## cobalt (#225), (1 3 2) surface plane, unreconstructed, vicinal to (111)
PBEsol results
remark: not checked against measurements
workfunction: 4.50 eV
experimental value: Co (fcc, Fm-3m): work function = 5 eV

## molybdenum disilicide, (3 3 -2) facet, C11b structure, unreconstructed, vicinal to (110), lowest-energy edge termination in PBEsol at midway chemical potentials, whose least coordinated atom is Si with 5 neighbours, with 1 more Si atom per period than the crystal and its terraces would have
LDA on rescaled PBEsol geometries results
remark: not checked against measurements
workfunction: 4.48 eV

## nickel monosilicide (#62), (1 1 0) surface plane, MnP-type structure, axes b < a < c, 16.8 Å slab, relaxed in the 1×1 cell, a corrugated cut whose sides interlock by 0.40 Å, with Si outermost on both sides
r²SCAN results
workfunction: 4.73 eV
experimental value: NiSi (Pnma): work function = 4.82 eV

## Al(111) with Mn in a quarter of its top layer
PBEsol results
remark: the added element's arrangement is assumed
workfunction: 4.11 eV

## iridium (#225), (7 5 -1) facet, unreconstructed, vicinal to (110)
LDA on rescaled PBEsol geometries results
remark: not checked against measurements
workfunction: 5.31 eV

## titanium (#194), triangle-shaped titanium nanoisland containing 10 atoms on the (0001) terrace, unreconstructed, one layer high on the crystal's own sites, 6×6 cell, bounded by B steps (triangular microfacets)
PBEsol results
workfunction: 3.75 eV

## LiF (Fm-3m), (111) surface, 16.1 Å slab, relaxed in the 1×1 cell, cut between atomic planes 1.15 Å apart, with Li outermost on one side and F on the other
r²SCAN results
remark: a lower structure may be missing; may depend on the slab's thickness
workfunction (on the side cut with Li outermost): 4.37 eV
workfunction (on the side cut with F outermost): 11.10 eV

## Os (P63/mmc), (0001) surface, 17.3 Å slab, relaxed in the 1×1 cell, cut between atomic planes 2.16 Å apart
r²SCAN results
workfunction: 5.35 eV
experimental value: work function = 5.59 eV (single crystal, (0001) face)

## AlN (F-43m), (111) surface, 20.2 Å slab, relaxed in the 1×1 cell, cut between atomic planes 1.89 Å apart, with Al outermost on one side and N on the other
r²SCAN results
remark: may depend on the slab's thickness
workfunction (on the side cut with Al outermost): 4.58 eV
workfunction (on the side cut with N outermost): 5.75 eV

## TiN (Fm-3m), (113) surface, unreconstructed, vicinal to Ti-ended (111), second lowest-energy edge termination in PBEsol at midway chemical potentials, whose least coordinated atom is Ti with 3 neighbours, with 0.33 more N atoms per period than the crystal and its terraces would have
LDA on rescaled PBEsol geometries results
remark: not checked against measurements
workfunction: 3.58 eV
experimental value: TiN (Fm-3m): work function = 3.75 eV

## nickel (#225), (1 0 0) surface plane, unreconstructed
RPBE on rescaled PBEsol geometries results
remark: not checked against measurements
workfunction: 4.71 eV
experimental value: work function = 5.22 eV ((100) face, photoelectric)

## Cu (Fm-3m), cleavage through a sheet of Mn on Cu sites in the (100) plane, 3.92 Mn per nm² or 1 per 4 primitive cells of the plane, neutral cell, cut between atomic planes 1.79 Å apart, with Mn on the relaxed surface after cleaving
r²SCAN results
workfunction (of the face with Mn): 4.30 eV

## gallium phosphide (#216), (1 1 1) surface plane, 18.9 Å slab, relaxed in the 1×1 cell, cut between atomic planes 2.36 Å apart, with Ga outermost on one side and P on the other
r²SCAN results
remark: may depend on the slab's thickness
workfunction (on the side cut with Ga outermost): 4.01 eV
workfunction (on the side cut with P outermost): 5.48 eV

## CuBe (Pm-3m), (111) surface, 15.4 Å slab, relaxed in the 1×1 cell, cut between atomic planes 0.77 Å apart, with Cu outermost on one side and Be on the other
r²SCAN results
workfunction (on the side cut with Cu outermost): 4.19 eV
workfunction (on the side cut with Be outermost): 4.32 eV

## molybdenum (#229), (100) cleavage through a layer of substitutional Be on Mo sites, 2.52 Be per nm² or 1 per 4 primitive cells of the plane, neutral cell, cut between atomic planes 1.58 Å apart, with Be on the relaxed surface after cleaving
r²SCAN results
remark: r2SCAN probably overstates the clean faces' magnetism
workfunction (of the face with Be): 3.62 eV

## ruthenium (#194), (0001) cleavage through a layer of substitutional Fe on Ru sites, 3.95 Fe per nm² or 1 per 4 primitive cells of the plane, neutral cell, cut between atomic planes 2.13 Å apart, with Fe on the relaxed surface after cleaving
r²SCAN results
workfunction (of the face with Fe): 4.87 eV